Simulation summary

* monoclinic EuK2Se5Si (P21/c, monoclinic): HSE06+D3 mean atomic volume 27 Å³ per atom [expt.: volume 28.44 Å³/atom (171 K, diffraction)]
* SbF3 (Ama2): r²SCANh theoretical smallest valence-to-conduction band separation at the same k-point 6.28 eV
* MgFe2O4 (Imma): PBEsol, at 300 K with vibrations, on the crystal relaxed again in that mean atomic volume 10 Å³ per atom [expt.: MgFe2O4 (P4122): volume 9.98 Å³/atom (diffraction)]
* stannite Cu2Se4SnZn: r2SCAN (remark: without LO-TO splitting) top zone-centre optical mode 228 1/cm [expt.: Cu2Se4SnZn (I-4): highest zone-centre phonon 236 cm⁻¹ (powder, Raman)]